DFT-r2SCAN run on tetragonal GdIn (P4/mmm, tetragonal) finished: atomic volume = 26.9 Å^3/atom [lab value: volume = 26.70 Å³/atom (diffraction)]
DFT-r2SCAN run on tetragonal Nb4N3 finished: magnetic moment = 0.00 μB per atom
r²SCAN+rVV10 run on orthorhombic LaZn3Ge (Cmcm, orthorhombic) finished: elastic shear modulus = 49 GPa, elastic modulus (E) = 123 GPa
G₀W₀@r²SCAN (with r²SCAN's spin-orbit coupling added) run on orthorhombic Rb2HgSe2 (Pbam, orthorhombic) finished: computed minimum direct band gap (G0W0+SOC) = 3.59 eV, computed direct QP gap minus fundamental QP gap (G_0W_0, SOC included) = 0.04 eV
learned potential, on a structure that it relaxed and DFT didn't run on LaCoSb2 (P4/nmm), (101) surface, slab: large finished: MLIP adsorption energy of C (MLIP-relaxed structure, no DFT relaxation) = 2.35 eV, MLIP adsorption energy of O (MLIP-relaxed structure, no DFT relaxation) = -1.54 eV, ΔΔE_ads(C − O) with both relaxation and energies from a machine-learning interatomic potential and no DFT relaxation = 3.886 eV
DFT-r2SCAN run on orthorhombic ZrIrZn (Pnma, orthorhombic) finished: enthalpy of formation = -0.72 eV/atom
r²SCAN+rVV10 run on NaCu3Se2 (C2/m) finished: atomic volume = 17.8 Å^3/atom
r²SCAN+rVV10 run on CuMgGaTe3 (Cm) finished: bulk modulus = 49 GPa
r²SCAN+rVV10 run on cubic PtGaSn (F-43m, cubic) finished: enthalpy of formation = -0.54 eV/atom
DFT-r2SCAN run on orthorhombic Tl3F5 (Pnma, orthorhombic) finished: separation between the STH level and the top of the valence band = 2.04 eV, self-trapping energy of the hole polaron = 0.921 eV
DFT-r2SCAN run on trigonal Ag8Al7MoO16 (P-3m1, trigonal) finished: elastic shear modulus = 55 GPa, elastic modulus (E) = 149 GPa
DFT-r2SCAN run on trigonal LaMg6Ge2 (P-3m1, trigonal), (10-10) facet finished: work function φ = 3.63 eV
r²SCAN+rVV10 run on trigonal BaLa2Te3 (P-3m1, trigonal), (10-11) facet finished: surface formation energy = 0.71 J/m^2
DFT-r2SCAN run on MnZn5 (Cmmm) finished: enthalpy of formation = -0.06 eV/atom
DFT-HSE06 run on hexagonal PmI3 (P6_3/mmc, hexagonal) (remark: 4f levels left out) finished: computed Eg (direct) = 2.53 eV, computed Eg (with SOC) = 2.47 eV
r²SCAN+rVV10 run on glaserite-type K3ScV2O8 finished: magnetic moment = 0.00 μB per atom